CuGaI4 (C2/m), ultrathin sheet, 1 layer thick; PBE+D3(BJ); formation energy per atom -0.46 eV/atom
vacancy-ordered double perovskite Rb2TeBr6 (Fm-3m), Cs substituting for Rb, 1 in 8; AM05; computed widest DOS gap near the Fermi level EF 1.810 eV; computed gap between the highest occupied and lowest unoccupied levels 1.810 eV; vs experiment: undoped Rb2TeBr6 (Fm-3m): optical gap = 2.0 eV (300 K, diffuse reflectance)